Calculated properties

Within LDA, Mg3Te2S [Cc] is found to have a volume per atom of 28.5 Å^3/atom.

Within PBEsol, AuRbSeO2 [C2/c] is found to have a volume per atom of 22.2 Å^3/atom.

LiZrPtIn intermetallic [F-43m] was studied in HSE06, where its calculated minimum direct energy gap equals 2.117 eV.

Al6NP5 [Pmm2] was studied in PET-OMat-S (machine-learned potential), where its heat of formation equals -0.65 eV atom⁻¹.

Within PBEsol, Sn2Si7C [R3m] ((0001) in-plane biaxial strain of +0.75%) is found to have a lowest optical-branch frequency at the BZ center (negative for an imaginary mode) of 47.48 cm^-1.

ZrHfN2Se [C2/m] was studied in GW (G0W0 from r2SCAN), where its calculated VBM–CBM gap equals 1.14 eV.

Within r2SCAN, SnZr3 intermetallic [I4/mmm] is found to have a basal-plane resistivity scaling figure of merit (ρ_0λ) of 12.93 10⁻¹⁶ Ω m² and a ρλ product along [001] of 17.65 10⁻¹⁶ Ω m².

Within PET-OMAD-S (machine-learned potential), FeAsS [P21/c] (at 3 GPa) is found to have a polycrystalline shear modulus in the Voigt-Reuss-Hill approximation of 115.4 GPa, a polycrystalline Young's modulus (Hill) of 279.6 GPa, a Poisson's ratio ν_H in the Hill approximation of 0.212, a polycrystalline longitudinal sound velocity of 6.910 km s⁻¹, a transverse elastic wave velocity in the polycrystal of 4.178 km s⁻¹ and a Debye characteristic temperature from elastic data of 575.5 K.

In4As3Sb [R3m] was studied in optPBE-vdW, where its calculated VBM–CBM gap equals 0.00 eV.

the rubidium gallium germanide RbGaGe [P63/mmc] was studied in PBEsol, where its polycrystalline shear modulus in the Voigt-Reuss-Hill approximation equals 22.86 GPa, its polycrystalline Young's modulus (Hill) equals 55.18 GPa, its elastic stiffness constant C11 equals 96.97 GPa, its elastic stiffness constant C12 equals 24.82 GPa, its elastic stiffness constant C13 equals 4.87 GPa and its elastic stiffness constant C33 equals 45.73 GPa.

Sr2OTe [P4/nmm] was studied in PET-OMAD-S (machine-learned potential), where its volume per atom equals 26.3 Å^3/atom.

LiTiPdIn intermetallic [F-43m] was studied in PBEsol (remark: without LO-TO splitting), where its maximum zone-center phonon frequency (no LO-TO splitting) equals 400 cm^-1.

Within PBEsol, Ta5Zr intermetallic [P2/m] is found to have a lattice parameter along the a axis of 4.710 Å, a unit cell dimension b of 3.298 Å, a lattice parameter c of 7.427 Å, a density of 15.08 g/cm3, an average nearest-neighbour interatomic distance of 2.821 Å and an average nearest-neighbor distance around Zr (CN = 8) of 2.918 Å.

Within PBEsol, LaCuAl3 intermetallic [I4mm] is found to have a calculated VBM–CBM gap of 0.00 eV.

beta′-Cu4Ti was studied in r2SCAN, where its lattice parameter along the a axis equals 5.803 Å, its lattice parameter c equals 3.658 Å, its density equals 8.145 g/cm3 and its average nearest-neighbour interatomic distance equals 2.575 Å. Experiment gives it a = 5.84, c = 3.62 Å (α, D1a, MoNi4 type).

Within PBEsol, In5N2P3 [R3m] is found to have a compression modulus of 80 GPa.

Within PBEsol, Cd3PBrI2 [Pm] (-1.5% uniaxial strain along [010]) (remark: doubtful) is found to have a direction-averaged optical dielectric constant of 5.538 and a polarization-averaged long-wavelength refractive index of 2.353.

V3Pd2 intermetallic [I4/mmm] was studied in PBEsol, where its basal-plane resistivity scaling figure of merit (ρ_0λ) equals 7.684 10⁻¹⁶ Ω m², its ρλ product along [001] equals 17.93 10⁻¹⁶ Ω m², its Poisson's ratio ν_H in the Hill approximation equals 0.359, its polycrystalline longitudinal sound velocity equals 5.629 km s⁻¹, its transverse elastic wave velocity in the polycrystal equals 2.637 km s⁻¹ and its Debye characteristic temperature from elastic data equals 370.2 K.

Within PBEsol, Sc2GeS4 [C2/m] is found to have an average distance from the S site to its first coordination shell of 2.609 Å.

Within r2SCAN, BiGa2Rh4Nb4Sb [I-4] is found to have a lowest optical-branch frequency at the BZ center (negative for an imaginary mode) of 94.31 cm^-1.

Within r2SCAN+SOC, BaOsO3 [Pm-3m] (at 8 GPa) is found to have a calculated VBM–CBM gap of 0.00 eV. In the lab, BaOsO3 (Pm-3m) at ambient pressure shows a band gap of 0 eV (a metal, no gap).

Within PBEsol+D3(BJ), sphalerite-type CdSe (under biaxial strain of +2.4% in the (110) plane, other dimensions fixed) is found to have an E(ε) − E(0) of 11.89 meV atom⁻¹ and an average in-plane normal stress (+ tensile, − compressive) of 2.777 GPa.

TiZr4 intermetallic [I4/m] was studied in r2SCAN, where its ρλ product along [001] equals 9.620 10⁻¹⁶ Ω m².

Ag2Al [Fm-3m] was studied in r2SCAN, where its elastic stiffness constant C44 equals 14.05 GPa, its Poisson's ratio ν_H in the Hill approximation equals 0.430, its polycrystalline longitudinal sound velocity equals 3.715 km s⁻¹, its transverse elastic wave velocity in the polycrystal equals 1.305 km s⁻¹ and its Debye characteristic temperature from elastic data equals 165.7 K.

RuCuIn intermetallic [P4/nmm] was studied in PBEsol, where its lowest optical-branch frequency at the BZ center (negative for an imaginary mode) equals 69.41 cm^-1.

Na2CdZrO4 [I-4] was studied in MACE-MPA-0 (machine-learned potential), where its volume per atom equals 16.8 Å^3/atom.

Ga3InPSb3 [Amm2] (lattice fixed to that of InGa3PAs3) was studied in PBEsol+D3, where its density of states N(E) averaged over approximately E_F ± 0.2 eV equals 0.064 states/eV per atom.

Within HSE06, Ca2Rh2Mg intermetallic [Immm] is found to have a heat of formation of -0.49 eV atom⁻¹.

Within r2SCAN, the barium lanthanum sulfide BaLaS2 [C2/m] is found to have a density of states N(E) averaged over approximately E_F ± 0.4 eV of 0.422 states/eV per atom and a maximum zone-centre vibrational frequency of the computational cell of 243.7 cm^-1.

YPt4Ag intermetallic [F-43m] was studied in N12-SX, where its density of states N(E) averaged over approximately E_F ± 0.2 eV equals 0.493 states/eV per atom.

Sr2AlNbO6 [Fm-3m] (+1.5% uniaxial strain along [111]) was studied in M08-HX, where its calculated VBM–CBM gap equals 7.59 eV.

Within PBEsol, Sr2PN [Cm] is found to have a transverse elastic wave velocity in the polycrystal of 2.104 km s⁻¹ and a Debye characteristic temperature from elastic data of 237.6 K.